First-principles data

| Compound | Space group | Functional | Mn²⁺ photoluminescence (PL) energy [eV] |
|---|---|---|---|
| CaMg2Al6O12 | P-6 | a hybrid's calculation of manganese's light (HSE06 ΔSCF on r2SCAN+U's structure, scaled to measurement) | 1.54 |